Simulation summary

wurtzite magnesium oxide in P63mc, (10-10) surface, 5.7 Å film by LDA → CBM depth below vacuum 2.8 eV; vs experiment: MgO (Fm-3m): electron affinity 1 eV
diamond-cubic germanium in Fd-3m, (001) surface, 7.2 Å film, hydrogen-capped by LDA → CBM depth below vacuum 3.6 eV
BeZn2SSe2 in P3m1, (11-20) surface, 5.7 Å film by PBEsol → CBM depth below vacuum 3.9 eV
wurtzite cadmium selenide, (10-10) surface, 7.5 Å film by PBEsol → CBM depth below vacuum 4.4 eV; vs experiment: CdSe (wurtzite, P63mc): electron affinity 4.95 eV (300 K)
In2PAs in P3m1, (11-20) surface, 8.6 Å film by WC → CBM depth below vacuum 4.0 eV
AgCu3O2 in Cmce, (110) surface, 8.7 Å film by r2SCAN+D4 → CBM depth below vacuum 5.2 eV
HfSSe, sheet by LDA → CBM depth below vacuum 5.4 eV
antifluorite potassium hexachloroplatinate, (111) surface, 17.3 Å film by HSE06@PBE → CBM depth below vacuum 4.5 eV
Sn3S2Se4 in C2/m, 2D slab, 1 layer by LDA → CBM depth below vacuum 5.4 eV
Ga3P2Sb in P3m1, (11-20) surface, 4.0 Å film by PBE → CBM depth below vacuum 3.6 eV
Ta2O5 in Cmmm, (110) surface, 3.7 Å film by PBEsol → CBM depth below vacuum 4.0 eV; vs experiment: Ta2O5 (phase not stated): electron affinity 3.3 eV
rock-salt tin selenide in Fm-3m, (110) surface, 8.4 Å film by SCAN → CBM depth below vacuum 3.8 eV; vs experiment: SnSe (orthorhombic (GeS-type, Pnma)): electron affinity 4.03 eV ((100) face, photoemission plus optical absorption)
In2Al3P2As3 in R3m, (11-20) surface, 4.0 Å film by LDA → CBM depth below vacuum 4.0 eV
SnSiO4 in Cmmm, (010) surface, 16.1 Å film by HSE06@PBE → CBM depth below vacuum 5.2 eV
carbon in Fd-3m, (110) surface, 6.3 Å film, hydrogen-capped by LDA → CBM depth below vacuum 0.6 eV
indium gallium aluminum nitride (InGaAlN3) in P21, (001) surface, 4.9 Å film by SCAN → CBM depth below vacuum 4.4 eV